1. hexagonal xenon (space group P6_3/mmc), (0001) biaxial strain, ε∥ = -3.6%, ε⊥ = 0: HISS calculated band gap 7.84 eV [observed: unstrained Xe (Fm-3m): band gap = 9.28 eV (experimental value quoted from Haensel et al.)]
2. tetragonal Au3Ni5 (space group I-4m2), without spin polarization: BLYP density of states within about 0.4 eV of the Fermi level 1.950 states/eV per atom
3. monoclinic Mn2RhSe4 (space group C2/m), parallel (FM) spin order: N12 (remark: doubtful: it relaxed to a cell whose proportions differ from the given one's by over 8%) magnetic moment 0.38 μB/atom
4. tetragonal Sr3TiFe2O9 (space group P4/mmm), uniaxial [110] strain of +0.8%: DFT-r2SCAN density of states within about 0.4 eV of the Fermi level 0.110 states/eV per atom, spin polarisation near the Fermi level 27.79 %, largest spin moment on one atom 3.413 μB, energy relative to the unstrained cell 0.546 meV/atom, uniaxial stress, positive in tension 2.183 GPa
5. hexagonal TaMoC2 (space group P-6m2): DFT-HSE06 elastic constant C13 147.8 GPa, elastic constant C33 901.9 GPa, elastic constant C44 176.6 GPa, Poisson's ratio (Hill average) 0.255, longitudinal speed of sound in a polycrystal 7.309 km/s, transverse speed of sound in a polycrystal 4.192 km/s
6. rhombohedral CuAgIrBr6 (space group R3), +2.4% biaxial strain parallel to (0001): PBEsol+DMFT largest lasting moment of a d shell in the paramagnet 0.001 μB, largest instantaneous moment of a d shell 0.089 μB, mass enhancement of the quasiparticles 1.000
7. LiYbMn2P2 (space group P-3m1): DFT-PBEsol (remark: not the ground state; doubtful) volume 13.3 Å³/atom
8. hexagonal RbVBr3 (space group P6_3/mmc), uniaxial [1-100] strain of -1.5%: DFT (LDA) magnetic moment 0.60 μB/atom